Formula; Symmetry; Case; Functional; Result; experimental value
Fe6GaSn; P4/mmm; -; PBEsol+DMFT; "largest lasting moment of a d shell in the paramagnet 2.375 μB; largest instantaneous moment of a d shell 2.629 μB"; -
GeNiTi; P-62m; under 10 GPa pressure; r²SCAN; "lattice constant a 6.100 Å; lattice constant c 3.637 Å; density 7.617 g/cm³; mean distance to the nearest neighbour 2.419 Å; shortest distance from Ni to its first shell of neighbours 2.336 Å; longest distance from Ni to its first shell of neighbours 2.892 Å"; GeNiTi (NiTiSi type, Pnma) at ambient pressure: density = 7.11 g/cm³ (293 K, X-ray density, X-ray diffraction)
Ba3O3S4V2; P63; -; HSEsol; largest spin moment on one atom 1.877 μB; -
rhombohedral perovskite AlLaO3; -; -; GGA-PBEsol; calculated band gap 3.9 eV; band gap = 5.6 eV (single crystal, optical measurement)